First-principles data

[PET-OMat-S (machine-learned potential)] hexagonal B2Pt3Yb (P6/mmm): shear modulus (Hill average) = 82.84 GPa, Young's modulus (Hill average) = 219.7 GPa, elastic constant C11 = 364.7 GPa, elastic constant C12 = 147.9 GPa, elastic constant C13 = 125.4 GPa, elastic constant C33 = 365.6 GPa
[SevenNet-0 (machine-learned potential)] Ag7Cu (Fm-3m): shear modulus (Hill average) = 16.77 GPa, Young's modulus (Hill average) = 47.47 GPa, elastic constant C11 = 107.9 GPa, elastic constant C12 = 85.89 GPa, elastic constant C44 = 22.27 GPa, Poisson's ratio (Hill average) = 0.415
[MACE-MPA-0 (machine-learned potential)] Fe2As2O7 (P21/c) (remark: doubtful: it relaxed to a cell whose proportions differ from the given one's by over 8%): shear modulus (Hill average) = 30.20 GPa, Young's modulus (Hill average) = 79.36 GPa, Poisson's ratio (Hill average) = 0.314, longitudinal speed of sound in a polycrystal = 5.071 km/s, transverse speed of sound in a polycrystal = 2.641 km/s, elastic Debye temperature = 373.9 K
[GGA-PBEsol] monoclinic C3IrNP2Sr3 (Pm): shear modulus (Hill average) = 17.41 GPa, Young's modulus (Hill average) = 44.27 GPa, Poisson's ratio (Hill average) = 0.272, longitudinal speed of sound in a polycrystal = 3.478 km/s, transverse speed of sound in a polycrystal = 1.948 km/s
[PET-MAD-S 1.6 (machine-learned potential)] Pb3Ge12Si (R3m): shear modulus (Hill average) = 27.83 GPa, Young's modulus (Hill average) = 71.16 GPa, elastic constant C11 = 92.03 GPa, elastic constant C12 = 33.87 GPa, elastic constant C13 = 31.47 GPa, elastic constant C33 = 104.8 GPa
[MEAM (force field)] tetragonal Fe4MnNi15 (P4/mmm): shear modulus (Hill average) = 89.40 GPa, Young's modulus (Hill average) = 230.7 GPa, elastic constant C11 = 274.9 GPa, elastic constant C12 = 136.8 GPa, elastic constant C13 = 137.1 GPa, elastic constant C33 = 276.3 GPa
[PET-MAD-S 1.6 (machine-learned potential)] monoclinic As2BiLa4Te (P2/m): shear modulus (Hill average) = 33.53 GPa, Young's modulus (Hill average) = 82.97 GPa, Poisson's ratio (Hill average) = 0.237, longitudinal speed of sound in a polycrystal = 3.818 km/s, transverse speed of sound in a polycrystal = 2.241 km/s, elastic Debye temperature = 232.0 K
[r²SCAN] monoclinic Bi2S3 (bismuth trisulfide) (P21/m): shear modulus (Hill average) = 10.63 GPa, Young's modulus (Hill average) = 27.40 GPa, Poisson's ratio (Hill average) = 0.288, longitudinal speed of sound in a polycrystal = 2.476 km/s, transverse speed of sound in a polycrystal = 1.350 km/s [measured: Bi2S3 (Pnma): Young's modulus 41.5 GPa, longitudinal speed of sound 2.864 km/s, transverse speed of sound 1.6 km/s]
[PET-OMat-S (machine-learned potential)] trigonal IrO6PdSr (P312): shear modulus (Hill average) = 36.51 GPa, Young's modulus (Hill average) = 96.38 GPa, elastic constant C11 = 179.7 GPa, elastic constant C12 = 94.15 GPa, elastic constant C13 = 56.00 GPa, elastic constant C33 = 94.22 GPa
[MACE-MPA-0 (machine-learned potential)] triclinic AgInMgSSe2 (P1), P1 ordering, 56% unlike pairs: shear modulus (Hill average) = 13.34 GPa, Young's modulus (Hill average) = 36.32 GPa, highest zone-centre vibration of the computed cell = 327.5 cm⁻¹, energy relative to the Cm order = -12.63 meV/atom, Poisson's ratio (Hill average) = 0.362, longitudinal speed of sound in a polycrystal = 3.717 km/s
[MACE-MPA-0 (machine-learned potential)] monoclinic Ge2Ir3Si2Zr (Pm): shear modulus (Hill average) = 42.62 GPa, Young's modulus (Hill average) = 115.7 GPa, Poisson's ratio (Hill average) = 0.357, longitudinal speed of sound in a polycrystal = 4.243 km/s, transverse speed of sound in a polycrystal = 2.000 km/s, elastic Debye temperature = 260.9 K
[EAM (force field)] Pt2Pd2Fe5 (C2/m): shear modulus (Hill average) = 50.20 GPa, Young's modulus (Hill average) = 137.5 GPa, Poisson's ratio (Hill average) = 0.369, longitudinal speed of sound in a polycrystal = 4.353 km/s, transverse speed of sound in a polycrystal = 1.983 km/s, elastic Debye temperature = 284.9 K
[r²SCAN] trigonal CoH6LiNa2 (P-3m1): shear modulus (Hill average) = 16.37 GPa, Young's modulus (Hill average) = 39.62 GPa, elastic constant C11 = 60.21 GPa, elastic constant C12 = 11.90 GPa, elastic constant C13 = -3.23 GPa
[rev-vdW-DF2] ScSCl (Pmmn): shear modulus (Hill average) = 21.93 GPa, Young's modulus (Hill average) = 53.61 GPa, Poisson's ratio (Hill average) = 0.222
[MACE-MPA-0 (machine-learned potential)] orthorhombic Cu2Ni (Cmcm): shear modulus (Hill average) = 59.57 GPa, Young's modulus (Hill average) = 157.8 GPa, Poisson's ratio (Hill average) = 0.325, longitudinal speed of sound in a polycrystal = 5.085 km/s, transverse speed of sound in a polycrystal = 2.591 km/s, elastic Debye temperature = 382.0 K
[MACE-MPA-0 (machine-learned potential)] palmierite-type K2Mo2O8Pb: shear modulus (Hill average) = 7.57 GPa, Young's modulus (Hill average) = 20.96 GPa, elastic constant C11 = 49.24 GPa, elastic constant C12 = 19.79 GPa, elastic constant C13 = 17.44 GPa, elastic constant C33 = 66.91 GPa
[PET-OMat-S (machine-learned potential)] rhombohedral AsLa4Se3 (R-3m): shear modulus (Hill average) = 30.03 GPa, Young's modulus (Hill average) = 78.27 GPa, elastic constant C11 = 106.2 GPa, elastic constant C12 = 38.78 GPa, elastic constant C13 = 55.18 GPa, elastic constant C33 = 86.01 GPa
[MACE-MPA-0 (machine-learned potential)] orthorhombic IrMo4NiPt2 (Amm2): shear modulus (Hill average) = 96.66 GPa, Young's modulus (Hill average) = 258.1 GPa, Poisson's ratio (Hill average) = 0.335, longitudinal speed of sound in a polycrystal = 5.186 km/s, transverse speed of sound in a polycrystal = 2.583 km/s, elastic Debye temperature = 352.4 K
[PET-OMAD-S (machine-learned potential)] orthorhombic HgMgTe2 (Pmn21): shear modulus (Hill average) = 8.52 GPa, Young's modulus (Hill average) = 23.71 GPa, Poisson's ratio (Hill average) = 0.392, longitudinal speed of sound in a polycrystal = 2.861 km/s, transverse speed of sound in a polycrystal = 1.204 km/s, elastic Debye temperature = 125.2 K
[CHGNet 0.3.0 (machine-learned potential)] orthorhombic Ba3Mn2O5 (Immm) (remark: doubtful: it relaxed to a cell whose proportions differ from the given one's by over 8%): shear modulus (Hill average) = 27.63 GPa, Young's modulus (Hill average) = 72.99 GPa, Poisson's ratio (Hill average) = 0.321, longitudinal speed of sound in a polycrystal = 4.337 km/s, transverse speed of sound in a polycrystal = 2.227 km/s, elastic Debye temperature = 283.7 K
[GGA-PBEsol] monoclinic Hg2SeTeTl4 (P2/m): shear modulus (Hill average) = 8.15 GPa, Young's modulus (Hill average) = 21.83 GPa, Poisson's ratio (Hill average) = 0.340, longitudinal speed of sound in a polycrystal = 1.857 km/s, transverse speed of sound in a polycrystal = 0.915 km/s, elastic Debye temperature = 98.01 K
[MACE-MPA-0 (machine-learned potential)] monoclinic Al6NiTi (C2): shear modulus (Hill average) = 48.56 GPa, Young's modulus (Hill average) = 128.2 GPa, highest zone-centre vibration of the computed cell = 345.8 cm⁻¹, energy relative to the C2/m order with 50% unlike pairs = -16.81 meV/atom, Poisson's ratio (Hill average) = 0.320, longitudinal speed of sound in a polycrystal = 6.973 km/s
[CHGNet 0.3.0 (machine-learned potential)] trigonal ILaNiO6 (P312): shear modulus (Hill average) = 29.77 GPa, Young's modulus (Hill average) = 81.89 GPa, elastic constant C11 = 166.0 GPa, elastic constant C12 = 103.0 GPa, elastic constant C13 = 81.92 GPa, elastic constant C33 = 134.0 GPa
[PET-OMAD-S (machine-learned potential)] tetragonal AuIn12PtSr2 (I4/mmm): shear modulus (Hill average) = 15.97 GPa, Young's modulus (Hill average) = 43.29 GPa, elastic constant C11 = 69.97 GPa, elastic constant C12 = 35.25 GPa, elastic constant C13 = 41.66 GPa, elastic constant C33 = 70.96 GPa
[GGA-PBEsol] cubic PbO (plumbous oxide) (Fm-3m): shear modulus (Hill average) = 39.06 GPa, Young's modulus (Hill average) = 103.8 GPa, elastic constant C11 = 180.2 GPa, elastic constant C12 = 60.65 GPa, elastic constant C44 = 29.20 GPa, Poisson's ratio (Hill average) = 0.328
[SevenNet-l3i5 (machine-learned potential)] Bi6TeO12 (R-3): shear modulus (Hill average) = 29.35 GPa, Young's modulus (Hill average) = 78.89 GPa, elastic constant C11 = 111.8 GPa, elastic constant C12 = 59.79 GPa, elastic constant C13 = 61.63 GPa, elastic constant C33 = 189.7 GPa
[MACE-MPA-0 (machine-learned potential)] cubic AlPtTa6 (Pm-3), cell parameters taken from V6PtAl: shear modulus (Hill average) = 161.7 GPa, Young's modulus (Hill average) = 433.6 GPa, elastic constant C11 = 781.5 GPa, elastic constant C12 = 290.5 GPa, elastic constant C44 = 121.5 GPa, Poisson's ratio (Hill average) = 0.341
[GGA-PBEsol] monoclinic HLiSn (P21/m): shear modulus (Hill average) = 19.74 GPa, Young's modulus (Hill average) = 47.21 GPa, Poisson's ratio (Hill average) = 0.196, longitudinal speed of sound in a polycrystal = 3.469 km/s, transverse speed of sound in a polycrystal = 2.134 km/s, elastic Debye temperature = 277.2 K
[GGA-PBEsol] monoclinic AsCl4Rb (C2): shear modulus (Hill average) = 1.73 GPa, Young's modulus (Hill average) = 4.85 GPa, Poisson's ratio (Hill average) = 0.402, longitudinal speed of sound in a polycrystal = 2.006 km/s, transverse speed of sound in a polycrystal = 0.812 km/s
[SevenNet-0+D3(BJ) (machine-learned potential)] triclinic AgGaCl4 (silver tetrachlorogallate) (P-1): shear modulus (Hill average) = 4.37 GPa, Young's modulus (Hill average) = 11.61 GPa, Poisson's ratio (Hill average) = 0.330
[PET-OMat-S (machine-learned potential)] tetragonal CuTa4 (I4/m): shear modulus (Hill average) = 43.90 GPa, Young's modulus (Hill average) = 121.7 GPa, elastic constant C11 = 225.8 GPa, elastic constant C12 = 146.8 GPa, elastic constant C13 = 159.9 GPa, elastic constant C33 = 217.2 GPa
[optPBE-vdW] TiPtSi (P-62m): shear modulus (Hill average) = 85.79 GPa, Young's modulus (Hill average) = 222.2 GPa, energy relative to the Pnma structure = 40.77 meV/atom, Poisson's ratio (Hill average) = 0.295, longitudinal speed of sound in a polycrystal = 5.469 km/s, transverse speed of sound in a polycrystal = 2.950 km/s